{"compound": "monoclinic Sb2SeTe2", "space_group": "C2/m", "method": "SevenNet-l3i5+D3(BJ) (machine-learned potential)", "remark": "without LO-TO splitting", "ω_max(Γ) [1/cm]": 184, "expt.": "Sb2SeTe2 (rhombohedral tetradymite-type, R-3m): highest zone-centre phonon 168 cm⁻¹ (300 K, polarised micro-Raman)"}
{"compound": "monoclinic NaNiSO4F", "space_group": "C2/c", "system": "Ca_Na, site fraction 1/4", "method": "r2SCAN meta-GGA", "remark": "not the ground state", "lattice parameter a [Å]": 6.607, "cell length b [Å]": 8.685, "lattice constant c [Å]": 7.008, "average of the 5 shortest interatomic distances from the doping site [Å]": 2.369, "relative variation of the volume per atom [%]": 2.259}
{"compound": "tetragonal Ti8CuNi2Pt", "space_group": "I4/mmm", "method": "BEEF-vdW", "cell volume per atom [A^3/atom]": 15}
{"compound": "SrZrGeO5", "space_group": "C2/c", "method": "mBEEF", "computed maximum gap around the Fermi energy [eV]": 4.368, "computed E_LUMO − E_HOMO [eV]": 4.368}
{"compound": "Y2H2ClI3", "space_group": "P3m1", "system": "neutral I-on-Cl antisite, 32-atom cell", "method": "r2SCAN+D3(BJ)", "mean outward displacement of first-shell atoms from the defect site [Å]": 0.063, "maximum host-atom displacement Δr_max [Å]": 0.106}
{"compound": "Fe3Al", "space_group": "Fm-3m", "system": "Mn substituting for Al, 1 in 8", "method": "r2SCAN meta-GGA", "lattice parameter a [Å]": 5.792, "average of the 8 shortest interatomic distances from the doping site [Å]": 2.462, "relative variation of the volume per atom [%]": 0.293}
{"compound": "YbMgGe", "space_group": "Pnma", "system": "(100) surface, 10.8 Å film", "method": "r2SCAN meta-GGA", "remark": "4f levels left out", "E_vac − E_VBM [eV]": 2.0}
{"compound": "rhombohedral Sr2NH", "space_group": "R-3m", "method": "sX-LDA", "computed E_gap [eV]": 2.3}
{"compound": "tetragonal BaSrGa2Al2", "space_group": "P4mm", "system": "H_i[0], 24 atoms/cell", "method": "r2SCAN meta-GGA", "near-Fermi-level density of states (DOS, window half-width ≈ 0.4 eV) [states/eV per atom]": 0.281}
{"compound": "rhombohedral LiCrSe2", "space_group": "R-3m", "method": "r2SCAN meta-GGA", "electron effective mass m* [m_e]": 0.82}
{"compound": "monoclinic ZnWO4", "system": "Sn_Zn, site fraction 1/4", "method": "PBEsol0", "remark": "doubtful", "computed maximum gap around the Fermi energy [eV]": 2.720}
{"compound": "monoclinic Na2Li2TaNb3Te8", "space_group": "Cm", "method": "DFT (PBEsol)", "hole conductivity effective mass (directional harmonic mean) [m_e]": 0.928, "energy of mixing ΔE_mix (reference states: NaLiNb2Te4 and NaLiTa2Te4, both in space group P-3m1) [meV/atom]": -0.535}
{"compound": "tetragonal Y4Rh3Pd", "space_group": "P4/mmm", "system": "Rh_Pd[0], 32 atoms/cell", "method": "optB88-vdW", "near-Fermi-level density of states (DOS, window half-width ≈ 0.4 eV) [states/eV per atom]": 0.514}
{"compound": "triclinic Hg6SSe2Te3", "space_group": "P1", "system": "P_Te (site 1 of 3), site fraction 1/9", "method": "r2SCAN+SOC", "remark": "doubtful: it includes the strain energy of another functional's geometry", "energy of substitution [eV]": 0.9}
{"compound": "trigonal Ti6Bi2N(0001) surface", "space_group": "P-3m1", "system": "14.4 Å thick", "method": "DFT (PBEsol)", "workfunction [eV]": 4.0}
{"compound": "monoclinic In2Al2AsSb3", "space_group": "Pm", "system": "Va_Sb[0] (site 2 of 3), 32 atoms/cell", "method": "DFT (PBEsol)", "computed E_LUMO − E_HOMO [eV]": 0.000}
{"compound": "trigonal Mo3VS6Se2", "space_group": "P3m1", "system": "S_Se[0] (site 1 of 2), 36-atom supercell, referenced to the pure elements", "method": "DFT-LDA", "remark": "doubtful: it includes the strain energy of another functional's geometry", "formation energy [eV]": -0.6}
{"compound": "orthorhombic Mg2ZnSi(010) surface", "space_group": "Amm2", "system": "9.7 Å thick", "method": "HSE06 hybrid DFT", "remark": "doubtful: it includes the strain energy of another functional's geometry", "surface formation energy [J/m2]": 0.9}
{"compound": "tetragonal MoRh2Cu(100) surface", "space_group": "I4/mmm", "system": "5.8 Å thick", "method": "r2SCAN meta-GGA", "surface formation energy [J/m2]": 2.7}
{"compound": "alpha-NiMoO4", "space_group": "C2/m", "system": "Al substituting for Ni (site 1 of 2), 1 in 4", "method": "RS-DDH", "computed maximum gap around the Fermi energy [eV]": 2.753, "computed E_LUMO − E_HOMO [eV]": 0.000, "M_tot per cell [μ_B]": 5, "maximum atom-resolved spin moment [μ_B]": 1.697, "expt.": "undoped NiMoO4 (C2/m): band gap 2.2 eV"}
{"compound": "orthorhombic Hf3TiV2Si4Ge2", "space_group": "Pmm2", "method": "DFT (PBEsol)", "density [g/cm^3]": 8.462, "nearest-neighbor distance averaged over all atoms [Å]": 2.575, "lattice parameter a [Å]": 3.704, "cell length b [Å]": 4.476, "lattice constant c [Å]": 11.16, "mean Ti–neighbor distance (12 nearest neighbors) [Å]": 2.844}
{"compound": "Ti2WSi2", "system": "(101) film, about 11 Å thick (on the ordered crystal's own axes)", "method": "DFT-LDA", "computed E_gap [eV]": 0.0}
{"compound": "Co4GaSe8", "space_group": "I-4m2", "system": "Te substituting for Se (4-fold site), 1 in 16", "method": "PET-MAD-S 1.6 (machine-learned potential)", "energy of substitution [eV]": 0.6}
{"compound": "trigonal VMoC(11-20) surface", "space_group": "P3m1", "system": "4.4 Å thick", "method": "BEEF-vdW", "workfunction [eV]": 4.1}
{"compound": "Mg2PbF6", "space_group": "P-31m", "method": "DFT-LDA", "remark": "doubtful", "hole conductivity effective mass (directional harmonic mean) [m_e]": 1.194}
{"compound": "rhombohedral CoPtNi5(11-20) surface", "space_group": "R3m", "system": "3.8 Å thick", "method": "PET-OMat-S (machine-learned potential)", "surface formation energy [J/m2]": 2.2}
{"compound": "Ba8AgAs5", "space_group": "I-4", "system": "neutral Ag-on-As antisite (site 2 of 2), 28-atom cell, from the pure elements", "method": "r2SCAN meta-GGA", "formation energy [eV]": 3.2}
{"compound": "AuAg3", "space_group": "C2/m", "method": "SOGGA", "remark": "doubtful: it includes the strain energy of another functional's geometry", "formation energy from the elements [eV/atom]": 0.0}
{"compound": "tetragonal SrSc4Zn5", "space_group": "P4/mmm", "method": "PET-OMat-S (machine-learned potential)", "cell volume per atom [A^3/atom]": 21}
{"compound": "orthorhombic BaIr2In5(010) surface", "space_group": "Immm", "system": "11.8 Å thick", "method": "r2SCAN meta-GGA", "workfunction [eV]": 3.7}
{"compound": "tetragonal ordered PbSe0.8Te0.2(001) surface", "space_group": "I4/mmm", "system": "15.4 Å thick", "method": "DFT (PBEsol)", "E_vac − E_VBM [eV]": 4.3}
{"compound": "orthorhombic Fe5Al6(001) surface", "space_group": "Immm", "system": "17.7 Å thick", "method": "optB86b-vdW", "near-Fermi-level density of states (DOS, window half-width ≈ 0.2 eV) [states/eV per atom]": 0.770, "spin polarization around the Fermi energy [%]": -38.19, "maximum atom-resolved spin moment [μ_B]": 1.941}